According to sX-LDA, a neutral Al vacancy (next to 2 As and 2 P) in InAl2P2As [Cm] (36-atom cell) (remark: doubtful: the moment doesn't fit the electron count, so bands are partly filled on this k-mesh) has a computed width of the largest electronic gap close to E_F of 0.864 eV, a computed E_LUMO − E_HOMO of 0.000 eV, a net magnetic moment of the simulation cell (spin only) of 1.999 Bohr magnetons and a maximum local spin moment of 0.339 Bohr magnetons.
According to HSE06 hybrid DFT, Ba1 Cl4 Pd1 [Pbcn] has a computed width of the largest electronic gap close to E_F of 3.104 eV and a computed E_LUMO − E_HOMO of 3.104 eV.
At the HSE06 hybrid DFT level, P1 S3 Sr1 [P2_1/c] shows a computed width of the largest electronic gap close to E_F of 4.306 eV and a computed E_LUMO − E_HOMO of 4.306 eV.
Experimentally, undoped CsCdCl3 (P63/mmc) has an optical gap of 4.75 eV (optical absorption). According to HSE06 hybrid DFT, the neutral Cs self-interstitial (Cs_i) in cubic cesium cadmium chloride (40-atom cell) has a computed width of the largest electronic gap close to E_F of 3.215 eV and a computed E_LUMO − E_HOMO of 0.000 eV.
At the HISS+SOC level, Cd4 S5 Te2 Zn3 [R3m] shows a computed width of the largest electronic gap close to E_F of 0.442 eV and a computed E_LUMO − E_HOMO of 0.442 eV.
At the DSH level, okayamalite (Ca2B2SiO7) shows a computed width of the largest electronic gap close to E_F of 9.716 eV and a computed E_LUMO − E_HOMO of 9.716 eV.
According to DD-PBE0, an As-for-Te substitution (As_Te) (next to 4 Cd) in Cd3 Pb1 Se2 Te2 [Cm] (1 in 8) (remark: doubtful: the k-mesh, or the interpolation on it, may be too coarse) has a computed width of the largest electronic gap close to E_F of 1.177 eV.
At the r2SCAN meta-GGA level, a Si-for-Sn substitution (Si_Sn) in Ge1 S2 Se2 Sn1 [P2_1/m] (1 in 4) shows a computed width of the largest electronic gap close to E_F of 0.362 eV and a computed E_LUMO − E_HOMO of 0.362 eV.
At the B1WC level, a K-for-Tl substitution (K_Tl) in Br5 Sn2 Tl1 [Fmmm] (1 in 4) shows a computed width of the largest electronic gap close to E_F of 3.159 eV and a computed E_LUMO − E_HOMO of 3.159 eV.
At the sX-LDA level, InAl4As3Sb2 [Cm] shows a computed width of the largest electronic gap close to E_F of 1.353 eV and a computed E_LUMO − E_HOMO of 1.353 eV.
At the HSE06 hybrid DFT level, a neutral O vacancy (site 3 of 3) in Cr2Si2O7 [C2/m] (33-atom cell) (remark: not the ground state) shows a computed width of the largest electronic gap close to E_F of 2.746 eV, a computed E_LUMO − E_HOMO of 2.746 eV, a net magnetic moment of the simulation cell (spin only) of 18 Bohr magnetons and a maximum local spin moment of 3.195 Bohr magnetons.
At the HSEsol level, a neutral Si monovacancy (V_Si) in Ge1 O4 Si1 [P-42_1m] (24-atom cell) shows a computed width of the largest electronic gap close to E_F of 2.901 eV, a net magnetic moment of the simulation cell (spin only) of 4 Bohr magnetons and a maximum local spin moment of 0.656 Bohr magnetons.